Computed values

Q: What does optB88-vdW give for rhombohedral barium metatitanate (uniaxial strain ∥ [11$\bar{2}$0]: +2.25%)?
A: The average volume per atom is 13.4 Å3/atom.
Measurements on unstrained BaTiO3 (R3m) find a volume of 12.84 Å³/atom (diffraction).

Q: What does HSE06+D3 give for orthorhombic C$_{3}$S$_{2}$ (tricarbon disulfide) in Cmce, #64 (at a pressure of 0.5 GPa)?
A: The average volume per atom is 21.6 Å3/atom.

Task: estimate the SG4 result for Sc3Ir2Tl in P4/mmm.
Answer: average volume per atom 18.5 Å3/atom

Task: estimate the DFT (LDA) result for orthorhombic Cd$_{3}$MgTe$_{4}$ in Pmm2, #25.
Answer: average volume per atom 33.4 Å3/atom

Q: What does DFT-PBEsol give for orthorhombic Li$_{2}$O (dilithium oxide) in Pnma, #62?
A: The average volume per atom is 7.6 Å3/atom.
In experiments on Li2O (Fm-3m), the volume is 8.26 Å³/atom (diffraction).

Task: estimate the SCAN+rVV10 result for C16 NiZr$_{2}$ in I4/mcm, #140.
Answer: average volume per atom 18.0 Å3/atom
When NiZr2 (I4/mcm) is measured, the volume is 18.47 Å³/atom (diffraction).

Q: What does HSEsol give for orthorhombic Mg$_{2}$MoO$_{5}$ in Cmcm, #63?
A: The average volume per atom is 11.6 Å3/atom.

Q: What does DFT (r2SCAN) give for orthorhombic BCa$_{2}$Co$_{2}$Si in Immm, #71?
A: The average volume per atom is 17.7 Å3/atom.

Task: estimate the r²SCAN+rVV10 result for tetragonal Mn$_{5}$SbTe$_{2}$ in I4/mmm, #139 (remark: doubtful: it relaxed to a cell whose proportions differ from the given one's by over 8%).
Answer: average volume per atom 21.8 Å3/atom

Task: estimate the DFT-PBEsol result for tetragonal CuNb$_{5}$ in P4/mmm, #123.
Answer: average volume per atom 16.5 Å3/atom

Q: What does PET-OMAD-S (machine-learned potential) give for monoclinic NPSr$_{2}$ in Cm, #8?
A: The average volume per atom is 25.9 Å3/atom.

Task: estimate the DFT-PBEsol result for In2Ga2N3As in Pm.
Answer: average volume per atom 15.7 Å3/atom

Q: What does DFT-PBEsol give for HfPdCuGe2 in I-4m2?
A: The average volume per atom is 15.7 Å3/atom.

Q: What does SevenNet-0 (machine-learned potential) give for HfZrCoNi in Amm2?
A: The average volume per atom is 16.3 Å3/atom.

Task: estimate the MACE-MPA-0 (machine-learned potential) result for cubic AlCo$_{4}$Nb in F$\bar{4}$3m, #216 (uniaxial strain ∥ [001]: -0.75%).
Answer: average volume per atom 12.2 Å3/atom

Q: What does PET-MAD-S 1.6 (machine-learned potential) give for Ruddlesden-Popper dibarium stannate in I4/mmm, #139 (uniaxial strain ∥ [100]: +3%)?
A: The average volume per atom is 16.7 Å3/atom.
Experimentally, unstrained Ba2SnO4 (I4/mmm) has a volume of 16.17 Å³/atom (diffraction).